Relaxed structures from a DFT study of interstitial Mo in Y3Al5O12 (Ia-3d)

They can include metastable forms and reference structures, such as a clean host or a free molecule. Learned potentials proposed many of the starting structures, and made any amorphous part.

A periodic cell (Al20MoO48Y12, charge +4, atomic moments summing to 1.8 μB), relaxed in r2SCAN with forces of up to 0.22 eV/Å left:
81
Lattice="6.0052 6.0052 -6.0052 6.0052 6.0052 6.0052 6.0052 -6.0052 -6.0052" pbc="T T T"
O 11.614 0.457 -10.19
O 13.139 2.288 -8.674
Mo 11.022 1.285 -8.529
O 9.198 1.322 -8.282
Al 12.207 3.242 -7.505
O 8.356 3.423 -7.202
O 7.777 -0.397 -6.596
O 11.486 1.773 -6.625
O 6.609 -4.181 -6.346
O 12.659 4.308 -6.291
Al 9.047 -1.485 -6.049
Al 9.039 4.521 -6.004
Y 14.93 4.522 -6.036
Y 8.907 1.5 -5.92
O 6.647 1.744 -5.685
O 10.261 -0.312 -5.478
O 5.456 4.261 -5.397
O 7.819 5.669 -5.4
O 13.786 6.441 -5.406
O 8.449 -2.605 -4.787
O 14.362 2.606 -4.807
O 9.658 3.354 -4.807
Y 6.142 -2.813 -4.598
Al 6.209 2.877 -4.51
Y 12.006 3.018 -4.48
O 6.344 -0.584 -4.21
O 12.36 0.63 -4.234
O 11.663 5.414 -4.215
O 15.234 4.763 -3.705
O 8.618 1.218 -3.602
Al 4.929 4.78 -3.641
O 9.421 7.238 -3.596
O 4.856 2.769 -3.379
O 7.307 3.614 -3.365
O 13.173 8.45 -3.361
Y 4.478 0.019 -3.001
Al 7.489 0.016 -3
Y 10.489 -0.003 -2.999
Al 9.081 2.99 -2.973
Al 14.9 3.004 -2.997
Y 7.697 5.929 -3.031
Al 10.572 6.031 -2.996
Y 13.523 6 -3.013
O 4.813 -2.527 -2.603
O 10.804 2.346 -2.637
O 13.173 3.605 -2.642
O 8.54 -1.259 -2.398
O 2.66 1.238 -2.431
O 9.469 4.781 -2.399
O 5.587 5.343 -1.994
O 6.342 0.648 -1.812
O 11.663 6.656 -1.784
Al 11.98 2.999 -1.509
Y 11.989 9.019 -1.51
Y 6.106 2.924 -1.439
O 8.469 2.638 -1.188
O 3.598 3.37 -1.249
O 9.594 8.664 -1.22
O 4.248 -0.371 -0.635
O 10.252 0.331 -0.566
O 7.789 6.334 -0.634
O 11.381 4.241 -0.4
Al 6.001 0.062 0.048
Y 3.041 1.525 -0.014
Al 9.059 1.505 0.046
Y 9.047 4.504 0.009
Al 11.996 6.006 -0.05
Al 8.997 7.504 -0.011
Al 6.065 5.948 0.069
O 5.374 1.807 0.389
O 6.609 4.21 0.353
O 10.236 6.416 0.627
O 9.651 2.617 1.306
Al 5.968 3.03 1.508
O 8.637 4.834 2.393
O 4.783 3.67 2.644
Al 3.067 3.009 2.976
Al 8.841 3.122 2.998
Al 7.492 6.047 2.994
O 6.375 5.414 4.216
Al 6.07 6.055 5.929

A periodic cell (Al20MoO48Y12, charge +1, atomic moments summing to 1 μB), relaxed in r2SCAN with forces of up to 0.18 eV/Å left:
81
Lattice="6.0052 6.0052 -6.0052 6.0052 6.0052 6.0052 6.0052 -6.0052 -6.0052" pbc="T T T"
O 11.714 0.386 -10.204
Al 10.508 -0.035 -8.98
O 13.201 2.64 -8.708
O 9.393 1.21 -8.414
Al 11.979 3.046 -7.506
O 8.381 3.359 -7.22
O 7.802 -0.381 -6.604
O 11.409 1.795 -6.392
O 12.639 4.217 -6.362
O 6.431 -4.202 -6.295
Al 9.034 -1.507 -6.022
Al 11.97 0.001 -5.957
Y 9.004 1.502 -6.002
Al 9.042 4.503 -6.05
Y 14.997 4.512 -5.998
Al 12.041 5.982 -6.002
O 6.626 1.788 -5.649
O 7.819 5.706 -5.65
O 10.208 -0.364 -5.362
O 13.789 6.38 -5.393
O 8.586 -2.718 -4.806
O 14.396 2.648 -4.79
O 9.611 3.391 -4.798
Y 5.766 -2.683 -4.512
Al 6.007 2.989 -4.521
Y 12.016 3 -4.506
Mo 7.515 7.429 -4.432
O 6.391 -0.53 -4.234
O 12.368 0.618 -4.228
O 11.626 5.412 -4.212
O 8.651 1.226 -3.62
O 15.372 4.805 -3.647
O 4.794 2.403 -3.384
O 7.236 3.542 -3.378
O 9.309 7.203 -3.372
O 13.235 8.395 -3.377
Al 15.01 3.044 -3.055
Y 4.507 0.036 -3.042
Al 7.523 0.028 -2.999
Y 10.509 0.014 -3.016
Al 9.05 2.957 -3.004
Al 10.514 5.977 -2.964
Y 13.514 6.015 -3.012
Al 14.984 9.004 -2.979
Al 9.076 -2.92 -2.928
O 4.715 -2.353 -2.578
O 10.812 2.362 -2.64
O 13.219 3.604 -2.623
Y 7.508 5.65 -2.638
O 2.622 1.231 -2.479
O 8.67 -1.17 -2.403
O 9.466 4.697 -2.355
O 6.383 0.613 -1.792
O 11.656 6.647 -1.8
O 5.549 5.36 -1.694
Y 6.034 2.955 -1.496
Al 11.986 3.021 -1.497
Y 12.028 9.001 -1.507
O 3.632 3.449 -1.304
O 8.405 2.627 -1.207
O 9.604 8.675 -1.179
O 4.295 -0.425 -0.65
O 10.194 0.345 -0.599
O 7.78 6.382 -0.533
O 11.382 4.304 -0.444
Y 3.247 1.51 -0.335
Al 9.001 1.493 0.004
Y 8.985 4.498 0.049
Al 12.018 6.055 -0.039
Al 9.011 7.524 0.016
O 11.419 10.192 0.336
O 5.422 1.776 0.375
O 6.609 4.21 0.377
O 10.223 6.386 0.602
O 9.591 2.626 1.227
Al 6.012 2.998 1.51
O 8.633 4.793 2.389
O 4.82 3.601 2.659
Al 7.492 6.001 2.973
O 6.344 5.405 4.17
Al 5.94 5.935 5.919
